r2SCAN+U predicts that Ca4 Mn1 O5 (space group C2/m, monoclinic) has a volume of 13.2 Å³/atom. r²SCAN gives B2 Mn3 Sc1 (space group P6/mmm, hexagonal) a volume of 11.4 Å³/atom. r²SCAN predicts that Ga2 H7 Na1 (space group P21/c, monoclinic) has a volume of 15.7 Å³/atom. r2SCAN+rVV10 predicts that B1 Cs1 K2 P2 (space group I4/mmm, tetragonal) has a volume of 33.5 Å³/atom. PBE predicts that B4 Ca2 Ni3 Os3 (space group Imm2, orthorhombic) has a volume of 12.5 Å³/atom. PBE predicts that Os1 Ta1 (space group Pmma, orthorhombic) has a volume of 16.3 Å³/atom. r²SCAN gives Na3 Nb1 O4 (space group I-42m, tetragonal) a volume of 15.9 Å³/atom. As measured, Na3 Nb1 O4 (C2/m) has a volume of 12.16 Å³/atom (20 K, diffraction). r²SCAN gives Li2 O3 Pb1 (space group C2/m, monoclinic) a volume of 10.8 Å³/atom. r2SCAN+U gives Cl1 Ga1 O3 Sr2 (space group P4/nmm, tetragonal) (no spin) a volume of 15.7 Å³/atom. r2SCAN+rVV10 predicts that Na1 Rb1 Se3 V1 (space group C2/c, monoclinic) has a volume of 28.0 Å³/atom. r2SCAN+U predicts that Fe4 K1 O8 Rb1 (space group P312, trigonal) has a volume of 16.9 Å³/atom. r2SCAN+rVV10 predicts that Bi1 Ca1 K1 (space group Pnma, orthorhombic) has a volume of 37.2 Å³/atom.